{"compound": "MgMoRh2", "space_group": "P4/mmm", "method": "r2SCAN", "average volume per atom [Å3/atom]": 14.7}
{"compound": "Ga2B3P5", "space_group": "Imm2", "method": "PBEsol", "average volume per atom [Å3/atom]": 14.5}
{"compound": "Ba2CoAuN", "space_group": "P4/mmm", "method": "r2SCAN+rVV10", "average volume per atom [Å3/atom]": 23.0}
{"compound": "TaWTi", "space_group": "Amm2", "method": "HSE06", "average volume per atom [Å3/atom]": 16.8}
{"compound": "V3O4", "space_group": "I4/mmm", "method": "PBEsol", "remark": "doubtful", "average volume per atom [Å3/atom]": 9.2}
{"compound": "In2MnZnF6", "space_group": "Fm-3m", "system": "+2% biaxial strain in the (110) plane", "method": "LDA+U", "average volume per atom [Å3/atom]": 14.0}
{"compound": "Ti2NbCN2", "space_group": "Imm2", "method": "HSE03", "average volume per atom [Å3/atom]": 10.0}
{"compound": "Nb3MoW", "space_group": "Cmcm", "method": "HSE06", "average volume per atom [Å3/atom]": 16.8}
{"compound": "WNb5C6", "space_group": "P-6m2", "method": "r2SCAN", "average volume per atom [Å3/atom]": 11.4}
{"compound": "CoNi2Ga", "space_group": "P4/mmm", "method": "r2SCAN", "average volume per atom [Å3/atom]": 11.3}
{"compound": "SnPbGe2Si8", "space_group": "P1", "method": "PET-OMat-S (machine-learned potential)", "average volume per atom [Å3/atom]": 23.4}
{"compound": "HfTi2SiO8", "space_group": "Cmm2", "system": "at 3 GPa", "method": "HSE06", "average volume per atom [Å3/atom]": 10.1}
{"compound": "CdZnSi2SbP3", "space_group": "P1", "system": "at 2 GPa", "method": "MACE-MPA-0 (machine-learned potential)", "average volume per atom [Å3/atom]": 22.1}
{"compound": "NbPt", "space_group": "Amm2", "system": "-0.5% uniaxial strain along [001]", "method": "SCAN+rVV10", "average volume per atom [Å3/atom]": 16.1}
{"compound": "Mg2LiCuV2O8", "space_group": "Amm2", "method": "PET-MAD-S 1.6 (machine-learned potential)", "average volume per atom [Å3/atom]": 10.8}
{"compound": "Ga2Al3P2Sb3", "space_group": "R3m", "system": "at 1.5 GPa", "method": "PBEsol", "average volume per atom [Å3/atom]": 24.7}
{"compound": "K2MgBr2I2", "space_group": "I4/mmm", "method": "LDA", "average volume per atom [Å3/atom]": 32.4}
{"compound": "In4NP3", "space_group": "Pmm2", "method": "r2SCAN+SOC", "average volume per atom [Å3/atom]": 22.8}
{"compound": "YHBrI", "space_group": "P63mc", "method": "r2SCAN+rVV10", "average volume per atom [Å3/atom]": 24.3}
{"compound": "ZrTaPd10", "space_group": "C2/m", "method": "HSE06", "average volume per atom [Å3/atom]": 15.4}
{"compound": "chalcopyrite AgFeSe2", "space_group": "I-42d", "method": "LDA", "average volume per atom [Å3/atom]": 21.5}
{"compound": "HfZrN2O", "space_group": "I4mm", "method": "r2SCAN", "average volume per atom [Å3/atom]": 17.5}
{"compound": "Hg4SSeTe2", "space_group": "P3m1", "method": "PET-MAD-S 1.6 (machine-learned potential)", "average volume per atom [Å3/atom]": 31.7}
{"compound": "4H-stannic sulfide", "system": "at 2 GPa", "method": "LDA", "average volume per atom [Å3/atom]": 20.6}
{"compound": "CsH2I", "space_group": "Pmmn", "system": "+2.4% biaxial strain in the (001) plane", "method": "WC", "average volume per atom [Å3/atom]": 30.9}
{"compound": "Cu2SnTe3", "space_group": "Imm2", "system": "+1% biaxial strain in the (010) plane", "method": "r2SCAN+SOC", "average volume per atom [Å3/atom]": 29.1}
{"compound": "CaInFeF6", "space_group": "P3m1", "method": "HSE06", "average volume per atom [Å3/atom]": 15.1}
{"compound": "TiHf3", "space_group": "P4/mmm", "method": "PBEsol", "average volume per atom [Å3/atom]": 20.2}
{"compound": "NbPt2S3Se3", "space_group": "P3m1", "method": "vdW-DF3-opt2", "average volume per atom [Å3/atom]": 20.0}
{"compound": "Nb8AsP7", "space_group": "Cmm2", "system": "at 3 GPa", "method": "r2SCAN", "average volume per atom [Å3/atom]": 15.9}
{"compound": "NiSnF6", "space_group": "R-3", "system": "at 2.5 GPa", "lab value": "NiSnF6 (R-3) at ambient pressure: volume = 13.18 Å³/atom (diffraction)", "method": "HSEsol", "average volume per atom [Å3/atom]": 12.1}
{"compound": "NH4At", "space_group": "Imm2", "method": "r2SCAN", "average volume per atom [Å3/atom]": 17.2}